* ordered Ga0.25Al0.75N (P-4m2, No. 115), Cd_Al center (site 2 of 2), sublattice concentration 1/24: DD-r2SCANH calculated largest eigenvalue gap in the neighborhood of the Fermi level 3.884 eV, calculated occupied-unoccupied gap 0.800 eV, net spin magnetization integrated over the cell 1 Bohr magnetons, largest local spin magnetic moment μ_spin 0.189 Bohr magnetons [measured: Ga0.25Al0.75N (alloy, wurtzite, P63mc): band gap = 5.25 eV (film, 300 K, deep-UV photoluminescence)]